Crystal & Symmetry & Case & measured & Functional & Remark & Result \\
\hline
zinc-blende ZnS & F-43m & - & volume = 19.78 Å³/atom (diffraction) & DFT-r2SCAN & - & volume per atom 20 Å³/atom \\
Sr$_{2}$VN$_{3}$ & #15 & - & - & DFT-HSE06 & - & calculated smallest direct band-gap energy E$_{g}$,dir 2.58 eV; calculated E$_{g}$^SOC 2.58 eV \\
TiFe$_{2}$Al$_{5}$ & #139 & - & - & DFT-r2SCAN & - & density 4.33 g/cm3; ΔE vs. competing phases 22 meV/atom; atomization energy per atom 4.32 eV/atom; N(E$_{F}$) 0.47 per eV per atom \\
MgSc$_{5}$N$_{6}$ & #12 & - & - & DFT-r2SCAN & - & γ (most stable face and termination) 1.17 J m⁻²; work function Φ for the most stable facet and termination 3.64 eV \\
ErTa$_{7}$O$_{19}$ & #188 & - & - & DFT-r2SCAN & 4f levels left out & calculated band gap 3.8 eV \\
Mg11Cd4SnTe16 & I-42m & (110) surface & - & DFT-r2SCAN & - & surface energy per unit area 0.3 J m⁻² \\
CdSO4 & Cmcm & - & - & DFT-r2SCAN & - & modulus of rigidity (G) 29 GPa; Young modulus 76 GPa \\
diaspore (AlO(OH)) & Pnma & - & shear modulus = 117.2 GPa (by Brillouin spectroscopy, on a single crystal) & DFT-r2SCAN & - & modulus of rigidity (G) 121 GPa; Young modulus 289 GPa \\